Crystal & Symmetry & System & Functional & Remark & Result & lab value \\
\hline
C6H8O4 & P1 & external pressure of 3 GPa & r²SCAN+D3(BJ) & doubtful: the cell's symmetry or starting geometry may have kept it from a lower structure & unit-cell edge length a 4.195 Å; b-axis length 4.270 Å; c-axis lattice parameter 7.810 Å; ρ 1.756 g cm⁻³; relative change in volume ΔV/V0 -12.51 % & C6H8O4 (P1): a = 4.558, b = 4.747, c = 8.15 Å (293 K, X-ray diffraction, on the paper's own axes) \\
Mn2C & Pnnm & - & CHGNet 0.3.0 (machine-learned potential) & - & atomic volume 9.9 Å³/atom & - \\
CoPt3Si4Y2 & P-4m2 & - & DFT-PBEsol & without LO-TO splitting & highest phonon wavenumber at q = 0 (without LO–TO splitting) 406 cm⁻¹ & - \\
CuNb2O6 & C2/m & - & PBE0 & not the ground state & computed Eg 4.19 eV & CuNb2O6 (phase not stated): band gap = 1.9 eV \\
NiO & Fm-3m & +0.8% biaxial strain in the (001) plane & revTPSS & not the ground state & net spin moment 0.99 μ_B/atom & - \\
O3W & Pbcn & external pressure of 4 GPa & r²SCANh & - & computed minimum direct band gap 2.767 eV & O3W (P21/c) at ambient pressure: smallest direct gap = 3.5 eV (direct optical gap, photoelectrochemical) \\
O5V2 & Pbam & - & DFT-PBEsol & doubtful: it relaxed to a cell whose proportions differ from the given one's by over 8% & hole effective mass (harmonic mean over directions) 2.708 m_0 & - \\
Al6SSe5 & P3m1 & - & r²SCAN+D3(BJ) & - & hole effective mass (harmonic mean over directions) 0.529 m_0; shear modulus (VRH average) 19.16 GPa; Young's modulus (Voigt–Reuss–Hill average) 47.81 GPa; second-order elastic constant C11 104.8 GPa; second-order elastic constant C12 27.96 GPa & - \\
Co3FeNi & P21/m & - & DFT-PBEsol & - & lowest optical-branch frequency at the BZ center (negative for an imaginary mode) 163.3 cm⁻¹ & - \\
AsC2Hf4Mg & P-6m2 & - & PET-OMat-S (machine-learned potential) & - & bulk elastic modulus 120 GPa & - \\
SO2 & Aea2 & +1.6% uniaxial strain along [100], other dimensions held & B1WC & - & strong-absorption onset (α = 10 μm⁻¹) 5.210 eV; optical reflectivity at a wavelength of 589 nm 6.098 %; index of refraction at 589 nm 1.656; extinction coefficient k at 589 nm 0.000; index of refraction at 193 nm 2.220; extinction coefficient k at 193 nm 0.521 & SO2 (Aea2): refractive index = 1.48 (film, at 670 nm, 85 K, two-angle laser interferometry) \\
GaLa6LuO & F-43m & - & DFT-r2SCAN & - & atomic volume 30.4 Å³/atom & - \\